First-principles data

Compound	Case	Method	Volume [Å³ per atom]	experiment
β-W	-1.2% (110) biaxial strain	MACE-MPA-0 (machine-learned potential)	16.0	unstrained W (Pm-3n): volume = 16.42 Å³/atom (diffraction)